{"formula": "Cu2LiSSe3V", "sg": "Cm, no. 8", "xc": "PET-OMat-S (machine-learned potential)", "formation energy [eV/atom]": -0.7}
{"formula": "Hg3SSeTe2Zn", "sg": "Cm, no. 8", "xc": "PET-OMAD-S (machine-learned potential)", "formation energy [eV/atom]": -0.2}
{"formula": "CuO3Sr2", "sg": "Immm, no. 71", "case": "-1.2% isotropic strain within the (001) plane", "xc": "DFT (LDA)", "computed band gap [eV]": 0.0, "experiment": "unstrained CuO3Sr2 (Immm): optical gap 1.5 eV (roughly, the absorption edge, at an unstated temperature)"}
{"formula": "Mg3O6Y2", "sg": "R3m, no. 160", "xc": "r2SCAN+D3(BJ)-ATM", "remark": "doubtful", "hole mass (harmonic mean over directions) [m_e]": 4.078}
{"formula": "F2H4P2Sn", "sg": "C2/m, no. 12", "xc": "rVV10", "volume [Å³/atom]": 15}
{"formula": "AlGa2Mo3Sb3", "sg": "Fmm2, no. 42", "xc": "DFT-r2SCAN", "remark": "without LO-TO splitting", "highest zone-center phonon frequency [cm-1]": 328}
{"formula": "Al2InN3", "sg": "P-3m1, no. 164", "case": "+1.6% uniaxial strain parallel to [11-20]", "xc": "DFT-PBEsol", "energy relative to the unstrained cell [meV/atom]": 2.725, "uniaxial stress, positive in tension [GPa]": 5.770}
{"formula": "Ge2O7Y2", "sg": "C2/m, no. 12", "case": "+2% isotropic strain within the (001) plane", "xc": "PBEsol+SOC", "lowest optical phonon at the zone centre (negative if imaginary) [cm⁻¹]": -35.12}